As1 S3 Sc4 (space group I4/mmm)
functional: anisotropic Eliashberg theory in r2SCAN
Tc (anisotropic Eliashberg, r2SCAN, any SOC correction included): 2.0 K

chalcopyrite ZnSiAs2
functional: a fit to the RPA's screening (on r2SCAN's bands)
inverse screening length: 1.22 Å⁻¹

gamma′-Fe4N(210)
functional: r2SCAN meta-GGA
γ_surf: 2.0 J m-2

potassium palladium fluoride (K2PdF5) (space group P4/mmm)
functional: r2SCAN meta-GGA
magnetic moment per atom: 0.0 μB per atom

potassium cadmium oxide (K2CdO2) (space group Pbcn), (211) face
functional: r2SCAN meta-GGA
γ_surf: 0.5 J m-2

zinc beryllium telluride (ZnBe2Te3) (space group Cc)
functional: r2SCAN meta-GGA
average sound velocity vm: 2.86 km/s
highest acoustic velocity v_max over all propagation directions: 4.69 km/s
slowest speed of sound in any crystal direction: 2.18 km/s
acoustic impedance Z (polycrystal): 23.3 MRayl
Cahill–Watson–Pohl κL,min at T = 300 K: 0.60 W/(m·K)

SrCuN (space group Pnma)
functional: r2SCAN+rVV10
magnetic moment per atom: 0.0 μB per atom

ZnInAlO4 (space group Cmcm)
functional: HSE06 hybrid DFT
theoretical energy gap: 3.3 eV

intermetallic Ni3RhGa4 (space group P4/mmm)
functional: DFT (PBEsol)
mean atomic volume: 12 Å^3/atom

scandium indium selenide (ScInSe2) (space group R-3m)
functional: r2SCAN+rVV10
rigidity modulus: 28 GPa
Young's modulus E: 71 GPa

zirconium copper silicide (ZrCu4Si3) (space group P4/mmm)
functional: r2SCAN meta-GGA
K0: 147 GPa

magnesium manganese telluride (MgMnTe2) (space group P-4m2), temperature: 300, mass of: Mg, mass: 127.6
functional: Boltzmann equation in r2SCAN, with Mg's mass set to 127.6
remark: without scattering by spins
average lattice thermal conductivity at 300 K (BTE, r2SCAN) with the atomic mass of one element changed: 7.11 W/(m·K)
r2SCAN Boltzmann-transport lattice thermal conductivity κl along the best-conducting direction at 300 K after mass substitution on one element: 7.20 W/(m·K)
lattice thermal conductivity along the least conductive direction at 300 K (BTE, r2SCAN, one element's atomic mass modified): 7.06 W/(m·K)
ratio of κph along the most conductive direction to that along the least conductive at 300 K with one element assigned a different mass (Boltzmann transport, r²SCAN meta-GGA): 1.02
isotopically pure average lattice thermal conductivity at 300 K (r2SCAN, BTE, one element's mass changed): 7.33 W/(m·K)
r2SCAN phonon thermal conductivity in the a direction at 300 K from Boltzmann transport theory with one element's mass artificially altered: 7.06 W/(m·K)

magnesium nickel fluoride (MgNi2F6) (space group P-31m)
functional: Boltzmann equation in r2SCAN+U
proportion of κ_lat carried by intermode tunnelling at 300 K calculated with r2SCAN+U: 3.42 %
r2SCAN+U average phonon linewidth-to-frequency ratio at 300 K: 1.2 %

barium sulfide (Ba2S3) (space group I4_1md)
functional: the Bethe-Salpeter equation (on r2SCAN's bands)
BSE binding energy of the lowest singlet exciton: 0.580 eV
exciton singlet–triplet splitting: 488.3 meV
energy of the first non-dark singlet exciton relative to the lowest singlet: 0.000 meV

As1 In1 Te1 Zn1 (space group R3m)
functional: HSE06 hybrid DFT
magnetic moment per atom: 0.0 μB per atom

P4 Se5 (space group P2_1)
functional: r2SCAN+rVV10
ΔHf: -0.1 eV/atom

3C-SrIrO3
functional: r2SCAN meta-GGA
reflectance difference between polarizations at 555 nm: 2 points

DyNiGa4 (space group Cmcm)
functional: r2SCAN meta-GGA
intrinsic London penetration depth from r²SCAN, with any correction for spin-orbit coupling: 49 nm
intrinsic coherence length ξ0 (r²SCAN, SOC-corrected where applicable): 1687 nm
λ × mean-squared phonon energy from r2SCAN (SOC correction included, if any): 101 meV²
logarithmic average phonon frequency ω_log: 12.7 meV

cesium palladium fluoride (Cs3PdF5) (space group P4/mbm)
functional: r2SCAN+rVV10
rigidity modulus: 9 GPa
Young's modulus E: 25 GPa

MgTi4Co5 (space group R-3m), (0001) surface
functional: r2SCAN meta-GGA
γ_surf: 2.1 J m-2

Sr5Sn2As6 (space group Pbam), (010) surface
functional: r2SCAN+rVV10
γ_surf: 0.8 J m-2

HBr phase III (space group Cmc21)
functional: optB86b-vdW
mean atomic volume: 22 Å^3/atom
experiment: volume = 23.36 Å³/atom (diffraction)

chalcopyrite LiInTe2
functional: r2SCAN meta-GGA
κL along a at 300 K (BTE, r2SCAN): 4.62 W/(m·K)
phonon thermal conductivity along b at 300 K from r²SCAN Boltzmann transport calculations: 4.62 W/(m·K)
phonon thermal conductivity along the c axis at 300 K from r2SCAN Boltzmann transport calculations: 6.35 W/(m·K)
phonon mean free path at 50% cumulative lattice thermal conductivity at 300 K (BTE, r2SCAN): 137.3 nm
r2SCAN-BTE orientationally averaged lattice thermal conductivity at 300 K in the isotopically pure limit: 5.29 W/(m·K)
r2SCAN BTE 4ph share of heat-carrying phonon scattering at T = 300 K: 22.3 %

gold cadmium arsenide (Au4Cd10As) (space group R-3m), (0001) face
functional: r2SCAN meta-GGA
γ_surf: 0.6 J m-2

Ge5 Te6 (space group C2/c)
functional: r2SCAN meta-GGA
K0: 19 GPa

Ba1 Ga2 O3 S1 (space group Imm2)
functional: r2SCANh, of the electrons alone, at long wavelengths
birefringence Δn: 0.036
optical refractive index: 1.904

yttrium gallium oxide (Y3GaO6) (space group R-3)
functional: r2SCAN meta-GGA
magnetic moment per atom: 0.0 μB per atom

intermetallic Pd5Ag4(110) (space group I4/mmm)
functional: r2SCAN meta-GGA
WF: 4.7 eV

Fe6SiB2 (space group Immm)
functional: r2SCAN meta-GGA
mean atomic volume: 10 Å^3/atom

copper mercury indium telluride (CuHgInTe3) (space group Cm), temperature: 300
functional: Boltzmann equation in the hybrid HSE06
average κL at 300 K (HSE06, BTE): 1.95 W/(m·K)
smallest principal value of the HSE06 BTE lattice thermal conductivity tensor at 300 K: 1.74 W/(m·K)
κph anisotropy ratio (max/min, 300 K, HSE06-BTE): 1.29
phonon ⟨Γ/ω⟩ at 300 K (HSE06, BTE): 3.34 %
fractional contribution of the wave-like channel to κph at T = 300 K (BTE, HSE06 force constants): 3.08 %

Sb1 Se3 Te1 (space group P-1)
functional: r2SCAN+rVV10
theoretical energy gap: 0.2 eV

hexagonal BiPO4 (space group P3121)
functional: r2SCAN+rVV10
mean atomic volume: 15 Å^3/atom
experiment: volume = 15.08 Å³/atom (diffraction)